Relaxed structures from a DFT study of P on O's site in ZrSiO4 (I41/amd)

They can include metastable forms and reference structures, such as a clean host or a free molecule. Learned potentials proposed many of the starting structures, and made any amorphous part.

A periodic cell (O63PSi16Zr16, charge -1), relaxed in r2SCAN with forces of up to 0.34 eV/Å left:
96
Lattice="6.6226 -6.6226 5.988 6.6226 6.6226 5.988 -6.6226 -6.6226 5.988" pbc="T T T"
P 0.469 0.341 1.264
O 1.271 -1.939 2.74
O -1.223 -1.766 2.658
Si 0.01 -1.691 3.711
Zr 3.306 1.667 3.746
O 3.261 -0.433 4.139
O 3.378 -2.882 4.177
O 0.027 -0.416 4.732
O -0.049 -2.867 4.851
Si 3.311 -1.647 5.221
Zr 0.017 -4.951 5.253
O 4.537 -4.961 5.636
O -4.437 -4.796 5.564
O -2.051 -4.969 5.669
O 2.106 -4.966 5.678
O 2.105 1.625 5.7
O 4.539 1.632 5.655
O 2.089 -1.665 6.286
O 4.524 -1.6 6.299
Zr 6.566 4.739 6.632
Si -3.297 -4.951 6.717
Si 3.344 -4.965 6.729
Zr -0.003 -1.656 6.697
Zr 6.615 -1.636 6.712
Si 3.332 1.639 6.745
O 6.623 2.755 7.134
O 0.014 -6.182 7.163
O 0.012 -3.745 7.167
O 6.516 -3.594 7.209
O 6.639 0.388 7.173
O -3.249 -6.179 7.79
O 3.358 -6.179 7.81
O -3.318 -3.747 7.809
O 3.333 -3.74 7.792
O 3.34 0.426 7.819
O 3.332 2.869 7.8
Zr -3.346 -8.303 8.213
Zr 3.329 -8.278 8.224
Si 0.004 -4.967 8.232
Zr 3.313 -1.655 8.225
Si 6.641 1.592 8.253
Si 6.634 -4.696 8.387
O -1.227 -8.28 8.644
O 1.224 -8.275 8.649
O -1.23 -1.685 8.599
O 1.22 -1.682 8.614
O 5.385 -1.595 8.688
O 7.838 -1.647 8.686
O -1.218 -4.98 9.295
O 1.232 -4.984 9.291
O 5.42 1.637 9.311
O 7.859 1.638 9.315
O 5.387 -4.775 9.42
O 7.844 -4.579 9.491
Si -0.003 -8.287 9.708
Zr 3.32 -4.958 9.735
Si -0.012 -1.689 9.668
Si 6.609 -1.615 9.749
Zr 3.328 1.669 9.729
Zr 9.955 1.657 9.736
O 3.331 -9.471 10.118
O 3.319 -7.045 10.147
O 3.329 -2.875 10.119
O 9.966 -2.872 10.149
O 9.931 -0.438 10.149
O 3.262 -0.435 10.181
O -0.022 -2.951 10.701
O -0.032 -0.486 10.721
O -0.001 -9.48 10.792
O -0.001 -7.054 10.768
O 6.637 -0.393 10.811
O 6.565 -2.798 10.867
Zr 0.023 -11.591 11.183
Si 3.31 -8.272 11.21
Zr 0.005 -5.014 11.2
Si 3.305 -1.683 11.219
Si 9.912 -1.657 11.215
Zr 6.626 -4.924 11.269
O 2.09 -4.972 11.649
O 4.523 -4.986 11.677
O 2.089 -8.279 12.281
O 4.524 -8.267 12.281
O 2.103 -1.852 12.277
O 8.699 -1.65 12.289
O 11.122 -1.694 12.286
O 4.523 -1.638 12.292
Si 3.302 -4.982 12.732
Zr 6.606 -1.637 12.728
O 6.629 -6.199 13.126
O 6.627 -3.751 13.156
O 3.275 -6.208 13.79
O 3.341 -3.776 13.812
Zr 3.3 -8.28 14.212
Si 6.628 -4.989 14.209
O 5.39 -5.01 15.246
O 7.861 -4.989 15.254

A periodic cell (O63PSi16Zr16, charge +1), relaxed in r2SCAN with forces of up to 0.42 eV/Å left:
96
Lattice="6.6226 -6.6226 5.988 6.6226 6.6226 5.988 -6.6226 -6.6226 5.988" pbc="T T T"
O 1.176 -1.576 2.607
O -1.262 -1.89 2.721
Si -0.016 -1.661 3.721
Zr 3.297 1.645 3.738
O 3.305 -0.467 4.147
O 3.363 -2.92 4.17
O 0.107 -2.863 4.817
O -0.065 -0.407 4.765
Zr 0.024 -4.938 5.25
Si 3.327 -1.681 5.23
O -4.479 -5.002 5.648
O 2.265 -4.969 5.599
O 4.517 1.646 5.638
O -2.046 -4.953 5.672
O 2.078 1.622 5.668
O 4.8 -5.299 6.114
O 4.548 -1.677 6.302
O 2.108 -1.65 6.298
Zr 6.658 4.772 6.629
Si -3.27 -4.975 6.735
Zr 0.013 -1.64 6.71
Zr 6.64 -1.596 6.721
Si 3.305 1.63 6.723
Si 3.289 -5.024 6.829
O 0.055 -6.16 7.147
O 0.047 -3.741 7.146
O 6.619 2.8 7.13
P 5.875 -6.187 7.163
O 6.749 -3.597 7.165
O 6.596 0.422 7.163
O -3.31 -6.192 7.804
O -3.321 -3.76 7.801
O 3.325 -3.759 7.811
O 3.356 0.416 7.798
O 3.289 2.838 7.806
O 3.169 -6.216 7.899
Zr -3.312 -8.271 8.214
Zr 3.32 -8.34 8.243
Si 0.01 -4.951 8.229
Zr 3.328 -1.657 8.228
Si 6.605 1.623 8.238
Si 6.557 -4.626 8.381
O 1.22 -8.293 8.649
O -1.225 -8.25 8.64
O -1.215 -1.676 8.627
O 1.236 -1.648 8.613
O 5.421 -1.649 8.685
O 7.868 -1.584 8.675
O -1.233 -4.976 9.273
O 1.209 -4.948 9.319
O 7.819 -4.912 9.334
O 7.838 1.648 9.29
O 5.411 1.664 9.32
O 5.374 -4.537 9.489
Zr 9.89 1.627 9.63
Si -0.004 -8.27 9.705
Si 0.016 -1.659 9.679
Si 6.652 -1.605 9.748
Zr 3.342 1.644 9.71
Zr 3.29 -4.959 9.791
O 9.896 -2.885 10.123
O 3.334 -0.428 10.148
O 3.251 -9.526 10.165
O 3.368 -7.07 10.164
O 3.257 -2.863 10.153
O 10.002 -0.43 10.166
O 0.019 -2.912 10.729
O -0.015 -9.48 10.783
O 0.004 -7.049 10.775
O 0.034 -0.453 10.752
O 6.635 -0.378 10.809
O 6.716 -2.804 10.852
Zr 0.159 -11.535 11.143
Si 3.323 -8.294 11.224
Zr -0.028 -4.997 11.189
Si 9.933 -1.681 11.211
Si 3.327 -1.647 11.217
Zr 6.602 -4.925 11.276
O 2.061 -4.987 11.65
O 4.506 -4.983 11.687
O 2.104 -8.25 12.294
O 4.545 -8.335 12.289
O 11.149 -1.796 12.271
O 2.107 -1.653 12.287
O 4.544 -1.655 12.289
O 8.73 -1.629 12.3
Si 3.276 -4.98 12.719
Zr 6.644 -1.632 12.718
O 6.575 -6.185 13.155
O 6.59 -3.74 13.168
O 3.288 -6.194 13.794
O 3.26 -3.755 13.785
Zr 3.321 -8.305 14.209
Si 6.593 -4.969 14.225
O 7.858 -4.989 15.247
O 5.392 -4.95 15.342

A periodic cell (O63PSi16Zr16, charge +3), relaxed in r2SCAN with forces of up to 0.29 eV/Å left:
96
Lattice="6.6226 -6.6226 5.988 6.6226 6.6226 5.988 -6.6226 -6.6226 5.988" pbc="T T T"
O 1.163 -1.581 2.568
O -1.237 -1.246 2.707
Zr 3.316 1.648 3.73
Si 0.089 -1.55 3.766
O 3.292 -2.9 4.165
O 3.302 -0.457 4.163
O -0.046 -2.825 4.727
O 0.062 -0.355 4.829
Zr -0.005 -4.943 5.235
Si 3.317 -1.679 5.237
O 4.543 1.631 5.648
O -4.552 -5.043 5.673
O -2.1 -4.951 5.655
O 2.151 -5.039 5.701
O 4.643 -4.917 5.655
O 2.105 1.656 5.666
O 2.096 -1.691 6.304
O 4.542 -1.719 6.31
Zr 6.731 4.718 6.534
Si -3.316 -4.976 6.736
Si 3.403 -4.89 6.681
Zr 6.639 -1.671 6.74
Zr 0 -1.623 6.729
Si 3.328 1.607 6.72
O -0.005 -6.16 7.13
O 6.651 -3.867 7.106
O 0.028 -3.725 7.135
O 6.624 0.385 7.169
O 6.594 2.803 7.16
P 5.532 -6.571 7.625
O 3.898 -6.255 7.655
O -3.313 -6.19 7.815
O -3.323 -3.752 7.796
O 3.344 0.401 7.797
O 3.319 2.815 7.825
O 3.299 -3.828 7.863
Zr 3.176 -8.449 8.235
Zr -3.291 -8.278 8.236
Si 0.014 -4.949 8.21
Zr 3.319 -1.662 8.217
Si 6.628 1.59 8.249
Si 6.5 -4.739 8.438
O -1.23 -8.267 8.649
O 1.197 -8.241 8.643
O 7.849 -1.668 8.644
O -1.212 -1.647 8.632
O 1.238 -1.611 8.622
O 5.423 -1.725 8.665
O -1.202 -4.965 9.289
O 1.259 -5.046 9.26
O 7.804 -4.949 9.331
O 5.405 1.647 9.306
O 7.842 1.647 9.325
O 5.343 -4.558 9.537
Si -0.025 -8.265 9.718
Si 0.018 -1.637 9.678
Si 6.647 -1.631 9.738
Zr 3.347 1.613 9.735
Zr 9.933 1.626 9.708
Zr 3.271 -4.887 9.886
O 3.331 -9.489 10.132
O 3.267 -7.043 10.087
O 9.908 -2.895 10.137
O 3.363 -0.432 10.134
O 3.245 -2.846 10.169
O 10.011 -0.453 10.2
O 0.064 -2.926 10.693
O 0.028 -9.495 10.77
O -0.018 -7.076 10.809
O 0.02 -0.45 10.802
O 6.614 -0.39 10.782
O 6.726 -2.807 10.86
Zr 0.064 -11.531 11.078
Si 3.31 -8.245 11.202
Zr -0.03 -5.043 11.192
Si 9.954 -1.703 11.234
Si 3.345 -1.625 11.22
Zr 6.633 -4.89 11.325
O 2.057 -4.952 11.685
O 4.501 -4.996 11.73
O 2.089 -8.283 12.273
O 4.534 -8.228 12.266
O 11.157 -1.884 12.328
O 4.548 -1.661 12.295
O 2.121 -1.614 12.282
O 8.746 -1.602 12.335
Zr 6.61 -1.607 12.697
Si 3.273 -4.976 12.775
O 6.636 -6.165 13.152
O 6.645 -3.705 13.166
O 3.256 -6.196 13.837
O 3.266 -3.741 13.817
Zr 3.32 -8.295 14.213
Si 6.634 -4.946 14.203
O 5.415 -4.952 15.268
O 7.868 -4.943 15.264

A periodic cell (O63PSi16Zr16, atomic moments summing to 0.5 μB), relaxed in r2SCAN with forces of up to 0.26 eV/Å left:
96
Lattice="6.6226 -6.6226 5.988 6.6226 6.6226 5.988 -6.6226 -6.6226 5.988" pbc="T T T"
O -1.214 -1.767 2.65
O 1.265 -1.9 2.714
Si 0.012 -1.691 3.714
Zr 3.318 1.669 3.757
O 3.28 -0.438 4.14
O 3.382 -2.887 4.177
O 0.032 -0.41 4.723
O -0.037 -2.869 4.846
Si 3.319 -1.65 5.225
Zr 0.02 -4.952 5.26
O -4.493 -4.857 5.61
O -2.07 -4.988 5.68
O 2.122 -4.963 5.673
O 4.568 -4.982 5.658
O 2.111 1.631 5.695
O 4.548 1.632 5.658
O 2.094 -1.663 6.287
O 4.533 -1.608 6.3
Zr 6.58 4.664 6.63
Si 3.353 -4.965 6.734
Si -3.309 -4.948 6.724
Zr 0.002 -1.659 6.701
Zr 6.622 -1.625 6.711
Si 3.337 1.64 6.745
O 6.63 2.729 7.141
O 0.022 -6.183 7.152
O 0.011 -3.747 7.165
O 6.542 -3.595 7.19
O 6.641 0.379 7.178
P 6.935 -6.281 7.264
O -3.418 -6.178 7.79
O 3.374 -6.18 7.814
O -3.294 -3.744 7.808
O 3.337 -3.742 7.799
O 3.342 0.43 7.822
O 3.343 2.869 7.803
Zr -3.333 -8.308 8.223
Zr 3.328 -8.283 8.227
Si 0.006 -4.971 8.224
Zr 3.314 -1.655 8.226
Si 6.64 1.57 8.268
Si 6.639 -4.619 8.419
O -1.223 -8.263 8.636
O 1.228 -8.275 8.64
O -1.224 -1.679 8.602
O 1.223 -1.684 8.617
O 7.843 -1.652 8.687
O 5.39 -1.607 8.688
O -1.225 -5.01 9.278
O 1.228 -4.988 9.291
O 5.417 1.629 9.32
O 7.859 1.633 9.323
O 5.389 -4.756 9.416
O 7.868 -4.583 9.467
Si 0.001 -8.28 9.695
Zr 3.313 -4.957 9.74
Si -0.007 -1.684 9.672
Si 6.615 -1.614 9.749
Zr 3.329 1.66 9.728
Zr 9.95 1.651 9.734
O 3.319 -9.488 10.136
O 3.321 -7.052 10.142
O 3.31 -2.872 10.139
O 9.982 -2.872 10.154
O 3.267 -0.429 10.171
O 9.941 -0.435 10.151
O -0.024 -2.959 10.702
O -0.021 -0.483 10.73
O -0.002 -9.476 10.776
O 0.008 -7.06 10.768
O 6.639 -0.394 10.813
O 6.574 -2.803 10.864
Zr 0.021 -11.555 11.119
Si 3.314 -8.273 11.213
Zr 0.008 -5.039 11.19
Si 3.295 -1.665 11.222
Si 9.93 -1.654 11.217
Zr 6.627 -4.932 11.278
O 2.087 -4.975 11.649
O 4.525 -4.988 11.675
O 2.092 -8.278 12.284
O 4.531 -8.263 12.279
O 2.073 -1.772 12.278
O 8.717 -1.652 12.292
O 11.149 -1.681 12.286
O 4.508 -1.626 12.301
Si 3.302 -4.983 12.731
Zr 6.614 -1.634 12.716
O 6.632 -6.197 13.12
O 6.624 -3.746 13.149
O 3.281 -6.201 13.797
O 3.325 -3.768 13.803
Zr 3.31 -8.277 14.213
Si 6.629 -4.984 14.195
O 5.398 -4.996 15.243
O 7.861 -4.978 15.245

A periodic cell (O63PSi16Zr16, charge +2, atomic moments summing to 0.6 μB), relaxed in r2SCAN with forces of up to 0.33 eV/Å left:
96
Lattice="6.6226 -6.6226 5.988 6.6226 6.6226 5.988 -6.6226 -6.6226 5.988" pbc="T T T"
O 1.173 -1.617 2.61
O -1.273 -1.728 2.712
Si 0.004 -1.644 3.74
Zr 3.317 1.659 3.733
O 3.26 -2.871 4.153
O 3.315 -0.437 4.169
O 0.036 -2.862 4.812
O -0.024 -0.396 4.775
Si 3.311 -1.662 5.237
Zr -0.014 -4.953 5.26
O 4.573 -4.759 5.581
O 2.125 -5.058 5.722
O -4.578 -5.047 5.695
O -2.118 -4.951 5.663
O 2.104 1.638 5.66
O 4.541 1.642 5.657
O 2.1 -1.663 6.317
O 4.537 -1.709 6.308
Zr 6.688 4.711 6.634
Si -3.333 -4.97 6.742
Si 3.394 -4.867 6.672
Zr 0.002 -1.647 6.726
Zr 6.64 -1.643 6.722
Si 3.322 1.606 6.724
O -0.024 -6.173 7.147
O 6.711 -3.731 7.124
O 0.022 -3.739 7.162
O 6.61 0.386 7.177
O 6.617 2.771 7.158
P 5.654 -6.375 7.412
O 3.985 -6.22 7.601
O -3.318 -6.179 7.826
O -3.331 -3.74 7.795
O 3.343 0.402 7.804
O 3.295 2.811 7.823
O 3.284 -3.819 7.87
Zr 3.275 -8.438 8.223
Zr -3.31 -8.268 8.243
Si 0.015 -4.964 8.227
Zr 3.315 -1.655 8.232
Si 6.619 1.582 8.265
Si 6.528 -4.673 8.407
O 1.224 -8.233 8.638
O -1.212 -1.661 8.644
O 1.236 -1.633 8.636
O -1.222 -8.279 8.65
O 5.416 -1.707 8.676
O 7.854 -1.634 8.656
O 1.268 -5.056 9.264
O -1.201 -4.962 9.305
O 7.813 -4.919 9.327
O 5.395 1.646 9.319
O 7.835 1.633 9.335
O 5.356 -4.558 9.509
Si 0.001 -8.265 9.705
Si 0.018 -1.653 9.702
Si 6.646 -1.629 9.742
Zr 3.324 1.626 9.744
Zr 9.924 1.652 9.705
Zr 3.29 -4.891 9.874
O 3.325 -7.041 10.072
O 9.889 -2.88 10.129
O 3.34 -0.43 10.148
O 3.263 -9.506 10.158
O 3.251 -2.848 10.184
O 10.017 -0.431 10.193
O 0.065 -2.931 10.727
O 0.042 -9.49 10.762
O -0.015 -7.066 10.795
O 0.019 -0.453 10.804
O 6.611 -0.4 10.799
O 6.726 -2.817 10.855
Zr 0.028 -11.533 11.095
Si 3.311 -8.243 11.193
Zr -0.02 -5.03 11.203
Si 9.953 -1.684 11.22
Si 3.326 -1.623 11.239
Zr 6.634 -4.928 11.299
O 2.072 -4.968 11.677
O 4.513 -4.982 11.721
O 4.534 -8.251 12.264
O 2.096 -8.226 12.272
O 11.171 -1.875 12.28
O 4.541 -1.654 12.303
O 2.103 -1.616 12.302
O 8.762 -1.583 12.334
Zr 6.623 -1.625 12.709
Si 3.283 -4.97 12.768
O 6.639 -6.184 13.135
O 6.654 -3.727 13.156
O 3.275 -6.186 13.831
O 3.266 -3.737 13.812
Zr 3.322 -8.28 14.207
Si 6.635 -4.967 14.196
O 5.409 -4.963 15.253
O 7.856 -4.975 15.269

A periodic cell (O63PSi16Zr16, charge +5), relaxed in r2SCAN with forces of up to 0.24 eV/Å left:
96
Lattice="6.6226 -6.6226 5.988 6.6226 6.6226 5.988 -6.6226 -6.6226 5.988" pbc="T T T"
O 1.134 -1.635 2.579
Si 0.069 -1.652 3.778
Zr 3.415 1.607 3.756
O 3.227 -2.903 4.137
O 3.255 -0.469 4.159
O -0.085 -2.911 4.739
O 0.137 -0.474 4.865
Zr -0.01 -4.968 5.238
Si 3.263 -1.696 5.221
O 4.597 -4.884 5.62
O 2.109 -5.058 5.711
O -4.579 -5.033 5.708
O -2.103 -4.975 5.652
O 4.569 1.596 5.678
O 2.109 1.666 5.672
O 2.069 -1.731 6.324
O 4.503 -1.705 6.266
Zr 6.568 -1.571 6.624
Zr 6.697 4.821 6.629
Si -3.316 -4.993 6.743
Si 3.375 -4.881 6.667
Si 3.333 1.604 6.732
Zr -0.001 -1.663 6.768
O 0.022 -3.732 7.133
O 6.738 0.442 7.141
O -0.01 -6.164 7.166
O 6.616 -3.737 7.202
O 6.569 2.87 7.197
O 3.773 -6.257 7.677
O -3.246 -6.211 7.813
O -3.347 -3.752 7.801
O 3.274 0.405 7.809
O 3.375 2.819 7.826
O 3.344 -3.815 7.861
P 5.392 -6.354 8.039
Zr 3.166 -8.461 8.247
Zr -3.324 -8.292 8.232
Si 0.031 -4.931 8.223
Zr 3.273 -1.65 8.204
Si 6.639 1.623 8.25
O 5.382 -1.391 8.539
O -1.249 -8.266 8.655
O 1.172 -8.249 8.659
Si 7.222 -3.694 8.681
O 7.784 -2.019 8.68
O -1.196 -1.624 8.669
O 1.223 -1.605 8.669
O 5.338 -7.878 8.76
O 5.401 -5.361 9.22
O 1.271 -5.01 9.27
O 7.948 -4.961 9.29
O -1.163 -4.913 9.315
O 5.416 1.565 9.315
O 7.843 1.621 9.34
Si -0.05 -8.241 9.728
Si 0.02 -1.59 9.746
Si 6.474 -1.579 9.678
Zr 3.33 1.605 9.746
Zr 9.948 1.632 9.698
Zr 3.255 -4.92 9.831
O 3.302 -9.5 10.15
O 3.211 -7.058 10.11
O 6.38 -3.183 10.134
O 3.359 -2.864 10.137
O 9.961 -2.907 10.152
O 9.932 -0.472 10.164
O 3.315 -0.44 10.155
O -0.003 -9.456 10.789
O -0.036 -7.021 10.782
O 0.06 -2.863 10.775
O 6.674 -0.568 10.866
O 0.001 -0.404 10.884
Zr 0.039 -11.497 11.133
Si 3.28 -8.255 11.224
Zr 0.015 -4.963 11.22
Si 3.348 -1.654 11.219
Si 9.952 -1.701 11.24
Zr 6.677 -5.098 11.268
O 4.553 -4.997 11.631
O 2.106 -4.913 11.662
O 2.076 -8.271 12.323
O 4.534 -8.24 12.276
O 2.125 -1.658 12.289
O 4.587 -1.706 12.262
O 8.705 -1.722 12.315
O 11.174 -1.742 12.34
Si 3.342 -4.974 12.731
Zr 6.596 -1.582 12.816
O 6.644 -3.714 13.032
O 6.646 -6.165 13.148
O 3.306 -6.199 13.8
O 3.329 -3.754 13.794
Zr 3.403 -8.284 14.214
Si 6.642 -4.902 14.172
O 5.429 -4.916 15.25
O 7.851 -4.876 15.268

A periodic cell (O63PSi16Zr16, charge +4, atomic moments summing to 0.6 μB), relaxed in r2SCAN with forces of up to 0.32 eV/Å left:
96
Lattice="6.6226 -6.6226 5.988 6.6226 6.6226 5.988 -6.6226 -6.6226 5.988" pbc="T T T"
O 1.163 -1.615 2.627
O -1.264 -1.832 2.719
Si -0.008 -1.726 3.752
Zr 3.412 1.628 3.76
O 3.207 -2.882 4.132
O 3.292 -0.448 4.163
O 0.047 -2.92 4.835
O -0.032 -0.477 4.796
Si 3.262 -1.675 5.222
Zr -0.019 -4.964 5.25
O 4.53 -4.786 5.568
O 2.075 -5.055 5.708
O -4.585 -5.042 5.723
O -2.112 -4.962 5.661
O 2.126 1.635 5.681
O 4.579 1.617 5.693
O 2.062 -1.659 6.323
O 4.498 -1.711 6.274
Si 3.333 -4.835 6.648
Zr 6.574 -1.588 6.616
Si 3.347 1.613 6.745
Zr 6.642 4.796 6.741
Si -3.322 -4.986 6.752
Zr -0.011 -1.681 6.767
O -0.022 -6.173 7.168
O 0.024 -3.741 7.172
O 6.672 -3.695 7.152
O 6.711 0.406 7.167
O 6.639 2.813 7.168
O 3.81 -6.17 7.662
P 5.494 -6.042 7.745
O -3.242 -6.202 7.823
O 3.278 -3.774 7.847
O -3.324 -3.749 7.809
O 3.303 0.416 7.826
O 3.338 2.825 7.83
Zr 3.282 -8.438 8.245
Zr -3.327 -8.283 8.233
Si 0.028 -4.953 8.236
Zr 3.248 -1.622 8.223
Si 6.637 1.601 8.258
O 5.362 -1.466 8.567
O -1.226 -8.276 8.654
O 1.215 -8.224 8.656
Si 7.022 -3.793 8.726
O 7.744 -2.073 8.669
O -1.214 -1.626 8.69
O 1.205 -1.603 8.699
O 5.521 -5.059 9.011
O 1.283 -5.035 9.269
O -1.156 -4.927 9.334
O 7.953 -4.937 9.322
O 5.412 1.591 9.319
O 7.843 1.601 9.336
Si -0.012 -8.24 9.716
Si 6.487 -1.6 9.688
Zr 9.937 1.651 9.671
Zr 3.261 -4.913 9.806
Si -0.003 -1.602 9.784
Zr 3.315 1.625 9.76
O 3.337 -7.055 10.088
O 3.341 -2.869 10.15
O 9.899 -0.457 10.144
O 3.239 -9.51 10.177
O 9.951 -2.895 10.159
O 3.305 -0.441 10.17
O 6.391 -3.168 10.256
O 0.012 -9.458 10.775
O -0.025 -7.025 10.779
O 0.04 -2.873 10.808
O 6.67 -0.561 10.855
O -0.029 -0.41 10.919
Zr 0.018 -11.503 11.148
Si 3.297 -8.254 11.219
Zr 0.026 -4.966 11.228
Si 3.324 -1.655 11.239
Si 9.932 -1.675 11.228
Zr 6.711 -5.133 11.301
O 2.129 -4.953 11.639
O 4.573 -4.996 11.591
O 4.534 -8.282 12.287
O 2.084 -8.217 12.31
O 2.104 -1.659 12.315
O 4.58 -1.698 12.267
O 8.71 -1.692 12.318
O 11.161 -1.699 12.31
Si 3.365 -4.98 12.706
Zr 6.612 -1.6 12.824
O 6.659 -3.734 13.06
O 6.656 -6.185 13.154
O 3.339 -6.199 13.78
O 3.342 -3.758 13.771
Zr 3.378 -8.293 14.212
Si 6.647 -4.927 14.19
O 5.424 -4.936 15.252
O 7.849 -4.918 15.286

A periodic cell (O63PSi16Zr16, charge +7), relaxed in r2SCAN with forces of up to 0.24 eV/Å left:
96
Lattice="6.6226 -6.6226 5.988 6.6226 6.6226 5.988 -6.6226 -6.6226 5.988" pbc="T T T"
O 1.182 -1.668 2.557
Si 0.127 -1.616 3.749
Zr 3.46 1.377 3.869
O 3.215 -2.934 4.139
O 3.321 -0.561 4.174
O -0.086 -2.859 4.724
O 0.176 -0.426 4.816
Zr -0.067 -4.941 5.263
Si 3.303 -1.778 5.251
O 4.576 -4.775 5.603
O 2.092 -5.081 5.703
O -4.687 -4.959 5.727
O 2.129 1.565 5.714
O 4.569 1.596 5.706
O -2.213 -4.798 5.766
O 2.097 -1.727 6.319
O 4.535 -1.736 6.295
Si 3.354 -4.847 6.647
Zr 6.58 -1.444 6.642
Zr 6.716 4.875 6.575
Zr 0.041 -1.661 6.703
Si -3.472 -4.91 6.805
Si 3.336 1.607 6.781
O 6.379 -6.146 7.103
O 0.026 -3.732 7.117
O -0.081 -6.169 7.179
O 6.673 0.498 7.168
O 6.541 2.924 7.192
O 3.841 -6.209 7.646
O 3.331 2.851 7.83
O -3.282 -6.139 7.854
O 3.285 -3.8 7.856
O 3.345 0.413 7.854
Zr 3.156 -8.421 8.217
Zr -3.311 -8.288 8.205
P 5.343 -6.229 8.179
Si -0.015 -4.927 8.214
Zr 3.28 -1.626 8.221
Si 6.597 1.707 8.274
O 5.42 -1.607 8.548
O 7.842 -1.835 8.603
O -1.218 -1.746 8.612
O 1.223 -1.629 8.613
O -1.243 -8.34 8.688
O 1.168 -8.301 8.682
O 5.412 -7.747 8.688
O 5.369 -5.201 9.265
O 1.215 -5.011 9.275
O -1.218 -4.842 9.308
Si 8.269 -3.342 9.269
O 5.378 1.649 9.348
O 7.818 1.65 9.334
O 7.98 -4.911 9.386
Si 0.014 -1.673 9.668
Si 6.516 -1.557 9.69
Zr 9.9 1.674 9.695
Si -0.045 -8.316 9.775
Zr 3.194 -4.845 9.814
Zr 3.299 1.665 9.784
O 3.24 -6.994 10.037
O 3.305 -9.44 10.114
O 3.361 -2.809 10.133
O 9.988 -0.476 10.093
O 9.617 -2.923 10.195
O 3.353 -0.381 10.169
O 6.909 -2.987 10.411
O -0.032 -0.463 10.744
O -0.073 -7.023 10.773
O 0.084 -2.886 10.753
O 6.573 -0.466 10.827
O 0.016 -9.479 10.928
Zr -0.03 -11.638 11.027
Si 3.282 -8.184 11.152
Zr 6.676 -5.047 11.242
Zr 0.005 -4.934 11.218
Si 3.361 -1.597 11.216
Si 9.903 -1.622 11.239
O 4.538 -4.898 11.601
O 2.08 -4.862 11.65
O 4.535 -8.166 12.215
O 2.087 -8.157 12.26
O 11.151 -1.784 12.261
O 4.576 -1.688 12.284
O 2.126 -1.6 12.264
O 8.691 -1.552 12.332
Si 3.335 -4.865 12.689
Zr 6.587 -1.589 12.809
O 6.66 -3.724 13.03
O 6.595 -6.185 13.118
O 3.301 -6.097 13.75
O 3.299 -3.696 13.786
O 2.875 -10.26 13.9
Zr 3.471 -8.065 14.053
Si 6.626 -4.925 14.138
O 5.399 -4.926 15.209
O 7.831 -4.921 15.24

A periodic cell (O63PSi16Zr16, charge +6, atomic moments summing to 0.5 μB), relaxed in r2SCAN with forces of up to 0.20 eV/Å left:
96
Lattice="6.6226 -6.6226 5.988 6.6226 6.6226 5.988 -6.6226 -6.6226 5.988" pbc="T T T"
O 1.178 -1.666 2.563
Si 0.125 -1.614 3.756
Zr 3.421 1.456 3.865
O 3.221 -2.912 4.145
O 3.327 -0.52 4.189
O -0.081 -2.857 4.73
O 0.159 -0.42 4.819
Zr -0.054 -4.938 5.272
Si 3.313 -1.747 5.255
O 4.58 -4.767 5.609
O 2.097 -5.075 5.71
O -4.653 -5.009 5.689
O 2.124 1.596 5.729
O 4.559 1.626 5.702
O -2.187 -4.813 5.754
O 2.101 -1.712 6.321
O 4.54 -1.747 6.309
Zr 6.7 4.856 6.568
Si 3.361 -4.848 6.653
Zr 0.038 -1.646 6.714
Zr 6.612 -1.527 6.694
Si -3.452 -4.932 6.777
Si 3.339 1.611 6.784
O 6.373 -6.173 7.1
O 0.035 -3.725 7.128
O -0.071 -6.159 7.198
O 6.671 0.484 7.164
O 6.55 2.911 7.201
O 3.839 -6.228 7.63
O 3.338 2.844 7.845
O -3.273 -6.136 7.85
O 3.288 -3.811 7.87
O 3.342 0.413 7.851
Zr 3.15 -8.429 8.205
Zr -3.314 -8.273 8.225
P 5.337 -6.246 8.174
Si -0.016 -4.915 8.23
Zr 3.301 -1.631 8.222
Si 6.609 1.681 8.273
O -1.21 -1.744 8.623
O 1.232 -1.626 8.621
O 5.416 -1.527 8.578
O -1.241 -8.329 8.699
O 1.17 -8.294 8.684
O 5.404 -7.767 8.681
O 7.893 -1.615 8.666
Si 8.067 -3.389 8.973
O 5.354 -5.225 9.263
O 1.216 -5.013 9.291
O -1.223 -4.836 9.313
O 7.828 1.641 9.342
O 7.985 -4.965 9.391
O 5.391 1.638 9.352
Si 0.023 -1.675 9.677
Si 6.545 -1.508 9.695
Zr 9.916 1.676 9.706
Si -0.039 -8.309 9.786
Zr 3.195 -4.851 9.833
Zr 3.307 1.657 9.779
O 3.245 -7.001 10.044
O 3.311 -9.443 10.119
O 9.54 -2.914 10.082
O 3.356 -2.814 10.143
O 10.016 -0.466 10.122
O 3.353 -0.389 10.171
O 6.841 -3.006 10.305
O -0.056 -7.039 10.795
O 0.094 -2.897 10.757
O -0.03 -0.464 10.752
O 0.03 -9.498 10.905
O 6.558 -0.464 10.881
Zr -0.016 -11.621 11.05
Si 3.295 -8.19 11.166
Zr 0 -4.972 11.236
Zr 6.697 -5.022 11.219
Si 9.864 -1.682 11.195
Si 3.353 -1.601 11.225
O 4.545 -4.895 11.605
O 2.089 -4.871 11.668
O 4.543 -8.174 12.23
O 11.118 -1.842 12.233
O 2.102 -8.157 12.272
O 4.562 -1.684 12.301
O 2.116 -1.602 12.272
O 8.67 -1.597 12.317
Si 3.349 -4.869 12.704
Zr 6.574 -1.577 12.824
O 6.655 -3.711 13.027
O 6.603 -6.173 13.116
O 2.878 -10.27 13.829
O 3.336 -6.096 13.769
O 3.305 -3.692 13.795
Zr 3.456 -8.078 14.1
Si 6.629 -4.915 14.139
O 5.409 -4.914 15.218
O 7.838 -4.914 15.236
